{"compound": "cubic potassium manganese fluoride", "method": "PBE+U", "bulk modulus B [GPa]": 58, "experimental value": "bulk modulus = 64 GPa (cubic perovskite, 298 K, Murnaghan equation of state fit, X-ray diffraction under pressure)"}
{"compound": "PdGa", "space_group": "P213", "method": "DFT (PBE)", "formation enthalpy [eV/atom]": -0.65, "experimental value": "formation enthalpy = -143 kJ/mol (give or take 0.024, by high-temperature direct synthesis calorimetry)"}
{"compound": "Rb3Ta2AsS11", "space_group": "Cc, #9", "system": "r2SCAN+rVV10 optimized structure", "method": "r2SCANh", "computed smallest direct gap [eV]": 2.80, "experimental value": "optical gap = 2.21 eV (powder, electronic absorption spectroscopy)"}
{"compound": "Sr2Bi2O5", "space_group": "Pnma, #62", "method": "r2SCAN meta-GGA", "cohesive energy per atom [eV/atom]": 4.59}